Formula  Space group  Case  observed  Theory  Remark  Result
cubic aluminum phosphide  -  sulfur incorporated on the phosphorus sublattice (SP), sublattice concentration 1/16  undoped AlP (F-43m): band gap 2.45 eV (300 K, indirect absorption edge)  PBE+D3  -  calculated widest gap near the Fermi level 1.478 eV; calculated gap between filled and empty levels 0.000 eV
ordered Ge₀.₅Si₂.₅N₄  Pm  neutral nitrogen vacancy defect (VN) (site 3 of 8), 42-atom simulation cell  -  PBE  -  calculated widest gap near the Fermi level 1.502 eV; calculated gap between filled and empty levels 0.000 eV
NbTaMgO₆  P4₂nm  neutral oxygen vacancy defect (VO) (site 2 of 3), 36-atom simulation cell  -  PW91  doubtful: the moment doesn't fit the electron count, so bands are partly filled on this k-mesh  calculated widest gap near the Fermi level 2.192 eV; calculated gap between filled and empty levels 0.000 eV
trigonal Se  P3221  -  band gap 1.8 eV (grey (trigonal))  r²SCAN+rVV10  doubtful: the result may owe much to the strain of another method's geometry  calculated widest gap near the Fermi level 0.716 eV; calculated gap between filled and empty levels 0.716 eV
PbSi₃C₄  P3m1  -  -  PBE0  -  calculated widest gap near the Fermi level 2.006 eV; calculated gap between filled and empty levels 2.006 eV
ordered TiPtGe₀.₇₅Si₀.₂₅  Amm2  hafnium incorporated on the titanium sublattice (HfTi) (site 2 of 3), sublattice concentration 1/8  -  HSE06  -  calculated widest gap near the Fermi level 1.662 eV; calculated gap between filled and empty levels 1.662 eV
NaCuO₂ (sodium cuprate(III))  C2/m  lithium incorporated on the sodium sublattice (LiNa), sublattice concentration 1/12  -  HSEsol  -  calculated widest gap near the Fermi level 2.380 eV; calculated gap between filled and empty levels 2.380 eV
SnSi₂CGe₂  P3m1  -2% biaxial strain in the (0001) plane, indexed on the ordered cell  -  r²SCAN0  -  calculated widest gap near the Fermi level 0.896 eV; calculated gap between filled and empty levels 0.896 eV
ordered Ge₀.₅Si₀.₅O₂  P4̄2₁m  neutral hydrogen interstitial (Hᵢ), 24-atom simulation cell  -  vdW-DF-C09  -  calculated widest gap near the Fermi level 2.798 eV; calculated gap between filled and empty levels 0.000 eV
Al3PSb2  Cm  Sn substituting for P, 1 in 5  -  revPBE+D3(BJ)  -  calculated widest gap near the Fermi level 0.818 eV; calculated gap between filled and empty levels 0.000 eV
InGa₂P₃  P3m1  silicon incorporated on the gallium sublattice (SiGa) (site 1 of 2), sublattice concentration 1/8  -  B3LYP  doubtful  calculated widest gap near the Fermi level 1.056 eV; net spin moment of the cell 0.000 μB; largest spin moment on one atom 0.000 μB
ZnCa₂N₂  I4/mmm  neutral calcium self-interstitial (Caᵢ), 25-atom simulation cell  undoped ZnCa2N2 (crystalline ZnCa2N2, I4/mmm): band gap 1.6 eV (powder)  PBE0@PBE  -  calculated widest gap near the Fermi level 1.620 eV; calculated gap between filled and empty levels 1.620 eV
ZnCdMgTe₃  P3m1  -  -  HSE06@PBE  -  calculated widest gap near the Fermi level 1.686 eV; calculated gap between filled and empty levels 1.686 eV
KTaO₃ (potassium tantalate)  P4/mmm  neutral oxygen vacancy defect (VO) (site 1 of 2), biaxially strained by -1% in the (001) plane, cell of 30 atoms  undoped KTaO3 (perovskite, Pm-3m): band gap 3.6 eV  PBEsol  doubtful: the moment doesn't fit the electron count, so bands are partly filled on this k-mesh  calculated widest gap near the Fermi level 1.588 eV; calculated gap between filled and empty levels 0.000 eV
TiSn3S7Se  -  neutral Sn vacancy (next to 5 S and 1 Se) in a sheet, 36-atom cell  -  HSE03  -  calculated widest gap near the Fermi level 0.778 eV; calculated gap between filled and empty levels 0.778 eV
GaB₂As₃  Imm2  carbon incorporated on the boron sublattice (CB), dopant: C, 10%  -  PBE  -  calculated widest gap near the Fermi level 0.229 eV; calculated gap between filled and empty levels 0.000 eV
Zn₆CdO₇  C2/m  nitrogen incorporated on the oxygen sublattice (NO) (site 1 of 4), dopant: N, 7.14%  -  PBE0+D4  doubtful: the k-mesh, or the interpolation on it, may be too coarse  calculated widest gap near the Fermi level 1.272 eV; calculated gap between filled and empty levels 1.272 eV; net spin moment of the cell 1 μB; largest spin moment on one atom 0.502 μB
2H-aluminum nitride  -  carbon incorporated on the nitrogen sublattice (CN), dopant: C, 6.25%  undoped AlN (P63mc): band gap 6.3 eV (direct)  HSE06@PBE  -  calculated widest gap near the Fermi level 3.668 eV; calculated gap between filled and empty levels 1.349 eV; net spin moment of the cell 1 μB; largest spin moment on one atom 0.175 μB
PbF₂ (lead fluoride)  Immm  gallium incorporated on the lead sublattice (GaPb), doped at 1 in 8, biaxially strained by +1.6% in the (110) plane  undoped PbF2 (Fm-3m): band gap 5.84 eV (298 K, reflectance)  HSE06@PBE  -  calculated widest gap near the Fermi level 2.579 eV; calculated gap between filled and empty levels 1.709 eV; largest spin moment on one atom 0.347 μB
ordered Sc₀.₈In₀.₂N  C2/m  carbon incorporated on the nitrogen sublattice (CN) (next to 1 In and 5 Sc), sublattice concentration 1/15  -  PBEsol  -  calculated widest gap near the Fermi level 0.543 eV; calculated gap between filled and empty levels 0.000 eV
NaLiNb2O6  R3  -  -  revTPSS  -  calculated widest gap near the Fermi level 4.041 eV; calculated gap between filled and empty levels 4.041 eV
ordered Li₆W₀.₅Mo₀.₅N₄  P4̄m2  -  -  HSE06@PBE  -  calculated widest gap near the Fermi level 4.178 eV; calculated gap between filled and empty levels 4.178 eV
CsCu2I3  Cmcm  neutral Cs interstitial, 24-atom cell  -  PBEsol+D3(BJ)-ATM  -  calculated widest gap near the Fermi level 1.046 eV; calculated gap between filled and empty levels 0.000 eV
ordered W₀.₅Mo₀.₅Te₂  Pmma  neutral molybdenum antisite on the tungsten site (MoW), 24-atom simulation cell  -  PBE0@PBE  doubtful: the step to a band edge, which was taken from another method's bands, may not hold here  calculated widest gap near the Fermi level 1.783 eV; calculated gap between filled and empty levels 1.783 eV